Calculated properties

Crystal, Space group, System, Method, Result, experiment
Mg8S4Se3Te, "P3m1, No. 156", +0.75% biaxial strain parallel to (0001), DFT-PBE, lattice parameter a 4.205 Å; c-axis lattice parameter 27.14 Å; ρ 2.746 g/cc; nearest-neighbor distance averaged over all atoms 2.524 Å; shortest S–X distance (X in the first shell) 2.452 Å; longest S bond length in the first coordination shell 2.531 Å, -
FeNbSb half-Heusler, -, -, DFT-PBE, lattice parameter a 5.958 Å; ρ 8.495 g/cc; nearest-neighbor distance averaged over all atoms 2.580 Å, "a = 5.949 Å (polycrystal, 95.1% dense, X-ray diffraction)"
Ba2NiO6Os, "P-3m1, No. 164", -, PBE+U, lattice parameter a 5.789 Å; c-axis lattice parameter 14.23 Å, "a = 5.735, c = 14.076 Å (diffraction)"
HfN2W, "P-6m2, No. 187", -, DFT-PBEsol, lattice parameter a 2.942 Å; c-axis lattice parameter 5.667 Å; ρ 15.26 g/cc; nearest-neighbor distance averaged over all atoms 2.174 Å; shortest Hf–X distance (X in the first shell) 2.293 Å; longest Hf bond length in the first coordination shell 2.293 Å, -
HfO4Ti, "Pc, No. 7", -, DFT-PBEsol, lattice parameter a 4.840 Å; unit-cell edge length b 5.268 Å; c-axis lattice parameter 4.976 Å; ρ 7.630 g/cc; nearest-neighbor distance averaged over all atoms 1.917 Å; conventional unit cell angle β 95.19 °, HfO4Ti (Pbcn): density = 7.21 g/cm³
AgK5Se3, "P-62m, No. 189", +1.5% biaxial strain parallel to (0001), DFT-PBEsol, lattice parameter a 8.941 Å; c-axis lattice parameter 4.778 Å; ρ 2.712 g/cc; nearest-neighbor distance averaged over all atoms 2.975 Å; shortest Ag–X distance (X in the first shell) 2.602 Å; longest Ag bond length in the first coordination shell 2.602 Å, -
Co3La2Si2, "P2_1/c, No. 14", -, DFT-PBE, lattice parameter a 6.876 Å; unit-cell edge length b 6.137 Å; c-axis lattice parameter 12.20 Å; conventional unit cell angle β 90.60 °, -
rutile GeO2, "P4_2/mnm, No. 136", -, DFT-PBE, lattice parameter a 4.480 Å; c-axis lattice parameter 2.905 Å; ρ 5.959 g/cc; nearest-neighbor distance averaged over all atoms 1.898 Å, "a = 4.4, c = 2.87 Å (C4 (rutile) type), density = 6.239 g/cm³ (tetragonal, 298 K)"